ZnGe<sub>5</sub>As<sub>2</sub> (P2) / r²SCAN+rVV10 / calculated band gap: 0.2 eV
KCdP (P6<sub>3</sub>/mmc) / HSE06 hybrid DFT / calculated band gap: 1.1 eV
Tl<sub>2</sub>HgO<sub>2</sub> (Cmce) / HSE06 hybrid DFT / calculated band gap: 1.9 eV
KCdBr3 (R-3) / HSE06 hybrid DFT / calculated band gap: 4.3 eV
LiMnPdF<sub>6</sub> (P4<sub>2</sub>nm) / r2SCAN meta-GGA / calculated band gap: 0.8 eV
Mn<sub>2</sub>ZrSi<sub>4</sub>O<sub>12</sub> (P4/nbm) / r²SCAN+U+rVV10 / calculated band gap: 2.9 eV
NaLiBe<sub>2</sub>N<sub>2</sub> (I4/mcm) / HSE06 hybrid DFT / calculated band gap: 3.5 eV
NbSCl3 (P2/c) / HSE06 hybrid DFT / calculated band gap: 1.9 eV
TbCo12B6 (No. 166) / r2SCAN meta-GGA (remark: 4f levels left out) / calculated band gap: 0.0 eV
Si<sub>3</sub>O<sub>4</sub>Br<sub>2</sub>Cl<sub>2</sub> (I4<sub>1</sub>) / DD-r²SCANH with spin-orbit coupling / calculated band gap: 9.5 eV
NASICON-type Na<sub>3</sub>Sc<sub>2</sub>(PO<sub>4</sub>)<sub>3</sub> (Cc) / HSE06 hybrid DFT / calculated band gap: 6.8 eV
SrTeO<sub>3</sub> (strontium tellurite) (P2<sub>1</sub>3) / HSE06 hybrid DFT / calculated band gap: 5.2 eV
AgZn2BS4 (I-4) / HSE06 hybrid DFT / calculated band gap: 2.8 eV
Cu<sub>2</sub>SnSiS<sub>4</sub> (P3<sub>1</sub>21) / HSE06 hybrid DFT / calculated band gap: 2.2 eV
beta-cobalt pyroarsenate (C2/m) / r²SCAN+U / calculated band gap: 2.9 eV
Sr<sub>2</sub>PoBr<sub>2</sub> (P-3m1) / HSE06 hybrid DFT / calculated band gap: 3.3 eV
ScCu<sub>2</sub>Si<sub>2</sub> (I4/mmm) / DFT (PBE) / calculated band gap: 0.0 eV
TlPbI<sub>3</sub> (thallium lead iodide) (Cmcm) / DD-RSH-CAM with spin-orbit coupling / calculated band gap: 2.4 eV; vs measured: band gap = 2.25 eV (single crystal)
Ba<sub>2</sub>(CO<sub>3</sub>)(TeO<sub>3</sub>) (P-1) / HSE06 hybrid DFT / calculated band gap: 4.4 eV
Pb2Mg(BO3)2 (R-3m) / HSE06 hybrid DFT / calculated band gap: 3.4 eV
GeSi2O6 (C2) / r2SCAN meta-GGA / calculated band gap: 5.2 eV
CsAgCl<sub>3</sub> (I4/mcm) / r²SCAN+rVV10 / calculated band gap: 0.0 eV
TiRuBe (Pnma), no spin / r2SCAN meta-GGA / calculated band gap: 0.0 eV
Cs<sub>5</sub>Fe<sub>2</sub>P<sub>4</sub> (C2) / r2SCAN meta-GGA / calculated band gap: 0.0 eV
ZrBr (zirconium monobromide) (P3m1) / DFT (PBE) / calculated band gap: 0.0 eV
AgFe<sub>2</sub>OF<sub>5</sub> (Pmma) / r²SCAN+U / calculated band gap: 2.0 eV
HfOs<sub>2</sub>B<sub>2</sub> (Fddd) / r2SCAN meta-GGA / calculated band gap: 0.0 eV
SiO<sub>2</sub> (silica) (R-3) / r2SCAN meta-GGA / calculated band gap: 6.4 eV; vs measured: SiO2 (phase not stated): band gap = 9.0 eV (indirect)
Ca<sub>3</sub>Mn<sub>2</sub>B<sub>10</sub> (P2/m), nonmagnetic calculation / r2SCAN meta-GGA / calculated band gap: 0.0 eV
PdSnF<sub>6</sub> (Fm-3m) / HSE06 hybrid DFT / calculated band gap: 3.4 eV
CsHgBi (Cmcm) / DFT (PBE) / calculated band gap: 0.3 eV
CeUNi<sub>2</sub>Al (Cmmm) / r2SCAN meta-GGA / calculated band gap: 0.0 eV